Calculations on Au3GaO4 (gold gallium oxide) [Cmmm] with DFT-HSE06 yield a computed E_gap of 0.8 eV. Calculations on CoHfSnO6 (cobalt hafnium tin oxide) [P4_2nm] with r2SCAN+U+rVV10 yield a max. atomic moment of 0.95 μ_B, a saturation magnetic polarisation J_s of 0.00 T and a ferromagnetic stabilization energy relative to the lowest competing magnetic order of -6 meV per magnetic atom. Calculations on MnP-type RhAs with r2SCAN+rVV10 yield a formation energy of -0.5 eV per atom. With r2SCAN+rVV10, we obtain for hexagonal Cr5Si3 [P6_3/mcm] a mean atomic volume of 12 Å³ per atom. Experiment gives Cr5Si3 (I4/mcm) a volume of 12.18 Å³/atom (diffraction).